MgHfAgTl [F4̄3m, #216]
functional: DFT-r2SCAN
computed band gap: 0.00 eV

zinc-blende MgO
functional: PBE0
computed band gap: 5.79 eV
lab value: MgO (rock-salt, Fm-3m): band gap 7.8 eV (approximate)

CrSe2 [P63/mmc], +2% biaxial strain in the (0001) plane, other dimensions held
functional: GW (G0W0@PBE)
computed band gap: 0.70 eV
lab value: CrSe2 (1H (trigonal prismatic) monolayer, P63/mmc): band gap 0.75 eV (monolayer, film, nanostructure, scanning tunneling spectroscopy)

GeSi₂N₄ [Cc, #9]
functional: DFT-PBE
shortest distance from Ge to its first shell of neighbours: 1.834 Å
longest distance from Ge to its first shell of neighbours: 1.862 Å

PtAsF, isolated sheet, uniaxially strained in-plane by +3%, normal to a shortest lattice vector
functional: DFT-HSE06
computed smallest direct gap: 3.012 eV

3C-SiC, +2% axial strain in the [001] direction
functional: Tersoff (force field)
remark: without LO-TO splitting
highest zone-center phonon: 989 cm-1
lab value: unstrained SiC (3C (zinc blende), F-43m): highest zone-centre phonon 797.5 cm⁻¹ (292 K, FTIR reflectance)

GeSb₂S₄ [R3m, #160]
functional: DFT-HSE06
remark: doubtful: the step to a band edge, which was taken from another method's bands, may not hold here
computed smallest direct gap: 0.276 eV

Sn3GeSi2N8 [Pm], +2.4% biaxial strain in the (001) plane
functional: HSE06@PBE
computed smallest direct gap: 2.423 eV

InAl₃P₄ [R3m, #160], biaxial ε∥ = +0.75%, (101̄0) plane
functional: DFT-PBE
computed band gap: 1.16 eV

RbLaSn2S6 [P4/mmm]
functional: SevenNet-l3i5 (machine-learned potential)
lowest optical phonon at the zone centre (negative if imaginary): -37.56 cm⁻¹

CuBiTe₂ [R3m, #160]
functional: PET-OMat-S (machine-learned potential)
remark: without LO-TO splitting
highest zone-center phonon: 170 cm-1

CaI₂ [Pnnm, #58]
functional: DFT-PBEsol
lowest optical phonon at the zone centre (negative if imaginary): 33.42 cm⁻¹
mean electronic relative permittivity: 3.990
long-wavelength refractive index (mean over directions): 1.998
lab value: CaI2 (P-3m1): refractive index 1.8 (at 410 nm)

Ca₂In₃As₃ [P4mm, #99], -1% axial strain in the [110] direction
functional: DFT-r2SCAN
density of states within about 0.2 eV of the Fermi level: 0.257 states/eV per atom

LiGaS₂ [Fdd2, #43]
functional: revPBE
remark: doubtful: it includes the strain energy of another functional's geometry
energy relative to the Pmn21 order: -89.48 meV/atom

ZrMo₅N₆ [C2/m, #12], biaxial ε∥ = +1.6%, (001) plane
functional: DFT-r2SCAN
lattice constant a: 15.22 Å
lattice constant b: 2.950 Å
lattice constant c: 5.672 Å
density: 8.539 g/cm³
mean distance to the nearest neighbour: 2.174 Å
shortest distance from N to its first shell of neighbours: 2.150 Å

TeMoO₆ [P4/mbm, #127], at a pressure of 20 GPa
functional: HSE06@PBE
computed band gap: 2.36 eV